DFT results

PBE0 gives delta-TiH$_2$ [Fm-3m, cubic] a lattice constant a of 4.378 Å. In the lab, it shows a = 4.448 Å (CaF2 type). HSE06+D3 gives monoclinic LaPO$_4$ a lattice constant a of 6.454 Å, a b of 7.032 Å, a lattice constant c of 8.222 Å and an angle β between lattice vectors a and c of 126.49 deg. Experiment gives it a = 6.839, b = 7.075, c = 6.508 Å (monazite, P21/n setting, powder XRD, on the paper's own axes).